First-principles data

formula	space group	system	method	remark	result	observed
rhombohedral CoRh3S8	#166	-	rVV10	without LO-TO splitting	highest zone-center phonon frequency 319 cm⁻¹	-
orthorhombic Sr2HfTe4	#55	-	r²SCAN+D3(BJ)	doubtful: it includes the strain energy of another functional's geometry	formation energy -1.5 eV per atom	-
BaMgO2	P4/nmm	-	PBEsol+D3(BJ)	-	mean electron effective mass 0.48 electron masses	-
tetragonal RhAl5	#140	-	HSEsol	-	volume 16 Å³ per atom	-
monoclinic Ag2ZnSiO4	#7	-	HSE12	-	volume 13 Å³ per atom	volume 12.98 Å³/atom (diffraction)
tetragonal HfZrAg2	#99	-	r2SCAN	-	lattice constant a 3.455 Å; lattice constant c 6.585 Å; density 10.25 g/cm³; mean distance to the nearest neighbour 2.893 Å	-
orthorhombic RbHg2InSe4	#23	on the lattice of CsHg2InSe4	HSE06	-	theoretical smallest direct gap 2.499 eV	-
monoclinic SnZrSi2O7	#5	-	r2SCAN	-	formation energy -2.8 eV per atom	-